Computed values

GGA-PBEsol predicts that phosphorus replacing nitrogen (P_N) in Ti2CN [R-3m] (x_P = 25%) has an a of 3.076 Å, a lattice parameter c of 15.09 Å, a mean dopant-site bond length (CN = 6) of 2.285 Å and a relative change in volume per atom of 7.294 %.
GGA-PBE gives SnAgLi2 [F-43m] an a of 6.590 Å, a D_calc of 5.581 g/cm^3, an average distance from each atom to its closest neighbor of 2.854 Å and a shortest interatomic distance d_min of 2.854 Å. In the lab, SnAgLi2 (F-43m) shows a = 6.552 Å (diffraction).